First-principles data

GeSiC2 (space group P3m1), +2.4% biaxial strain in the (11-20) plane | GGA-PBEsol | avg. in-plane stress (+ = tension) 11.33 GPa
Co (space group Fd-3m) | PET-OMat-S (machine-learned potential) | bulk modulus 173 GPa [experiment: Co (P63/mmc): bulk modulus 191 GPa]
dicopper oxide (space group Pn-3m), +4.5% uniaxial strain along [110], other dimensions held | HSE | calculated electronic band gap 1.91 eV [experiment: unstrained Cu2O (Pn-3m): band gap 2.1 eV (298 K)]
LiHg3Ga3Bi (space group P4mm) | WC | atomic volume 20.6 Å³ per atom